DFT results

Ga₃PAs₂ (space group No. 119) ((001) in-plane biaxial strain of +1.2%) was studied in PBEsol, where its lowest optical phonon at the zone centre (negative if imaginary) equals 73.02 cm⁻¹, its mean lattice thermal conductivity at 300 K equals 29.30 W/(m K), its lattice thermal conductivity across the c axis at 300 K equals 32.24 W/(m K) and its mean lattice thermal conductivity at 300 K with a single isotope of each element equals 29.85 W/(m K). Within PET-OMat-S (machine-learned potential), Ru2CoAl4 (space group R-3m) (+2% uniaxial strain along [11-20]) (remark: without LO-TO splitting) is found to have a top optical phonon of 343 cm⁻¹. Within PET-MAD-S 1.6 (machine-learned potential), CaV2O6 (space group C2/m) (-4.5% biaxial strain in the (001) plane) is found to have an energy relative to the unstrained cell of 15.34 meV/atom and a mean in-plane stress, positive in tension of -3.599 GPa. ZrAg₂KCsS₄ (space group No. 3) (biaxially strained by +2.4% in the (010) plane, cell otherwise fixed) was studied in r2SCAN, where its lowest optical phonon at the zone centre (negative if imaginary) equals 15.78 cm⁻¹, its mean electronic relative permittivity equals 4.136 and its long-wavelength refractive index (mean over directions) equals 2.034. Within HSE06, Sn₂PdAg (space group No. 123) (at the lattice parameters of AgInSn₂) is found to have a calculated band gap of 0.00 eV. Within PBEsol, Hg₃S₂Se (space group No. 36) is found to have a lowest optical phonon at the zone centre (negative if imaginary) of 22.55 cm⁻¹. Within LDA, PtRh₂W₃ (space group No. 123) (remark: doubtful: it includes the strain energy of another functional's geometry) is found to have an energy of formation of -0.20 eV per atom. Within PBEsol, PtCoW₂ (space group No. 25) (remark: without LO-TO splitting) is found to have a top optical phonon of 222 cm⁻¹. Within r2SCAN, GaInSc₂N₄ (space group No. 38) (-1.2% [100] uniaxial strain) is found to have an energy relative to the unstrained cell of 1.119 meV/atom and a uniaxial stress, positive in tension of -2.051 GPa. H₄SnP₂F₂ (space group No. 12) ((001) in-plane biaxial strain of -2%) was studied in r²SCAN+D3(BJ), where its energy relative to the unstrained cell equals 2.401 meV/atom and its mean in-plane stress, positive in tension equals -1.391 GPa. Within EAM (force field), Cu₃Ti (space group No. 225) (remark: without LO-TO splitting) is found to have a top optical phonon of 262 cm⁻¹. Rh₂HfSc₂ (space group No. 164) was studied in LDA, where its calculated band gap equals 0.00 eV. Within PBEsol, CsCO₃ (space group No. 167) (remark: without LO-TO splitting) is found to have a top optical phonon of 1432 cm⁻¹. Within N12, MgFe2O3 (space group C2/m) (at 4.5 GPa) (remark: not the ground state) is found to have a density of states within about 0.4 eV of the Fermi level of 0.622 states/eV per atom and a largest spin moment on one atom of 3.289 μB. Within PBEsol, In₂Ga₃N₄Sb (space group No. 8) is found to have a density of states within about 0.2 eV of the Fermi level of 0.120 states/eV per atom. Within r²SCAN+D3(BJ)-ATM, BeCa2O3 (space group Imm2) (remark: without LO-TO splitting) is found to have a top optical phonon of 631 cm⁻¹. L10 FePt (space group P4/mmm) (on the lattice of RuPt) was studied in SevenNet-0 (machine-learned potential) (remark: without LO-TO splitting), where its top optical phonon equals 92 cm⁻¹. Ba2IrZnN (space group P4/mmm) (+2% uniaxial strain along [110]) was studied in HISS (remark: without LO-TO splitting), where its top optical phonon equals 816 cm⁻¹. Within CHGNet 0.3.0 (machine-learned potential), α-NaFeO2-type SrHfN2 (space group R-3m) is found to have a volume of 14.3 Å³ per atom. Na2H2ClF3 (space group Pm) (+4.5% biaxial strain in the (001) plane) was studied in PBEsol, where its volume equals 15.4 Å³ per atom. Measurements on Mo (Im-3m) find a volume of 15.57 Å³/atom (diffraction). Mo (space group No. 229) was studied in r²SCAN+D3(BJ), where its volume equals 15.4 Å³ per atom. Within HSE06, In4NSb2As (space group Pmm2) is found to have a bulk modulus of 57 GPa. Within r²SCAN+D3(BJ), PGaO₂S (space group No. 99) is found to have a mean electron mass of 0.23 electron masses. Zr2CB (space group Pmma) was studied in PBEsol, where its elastic Debye temperature equals 601.6 K.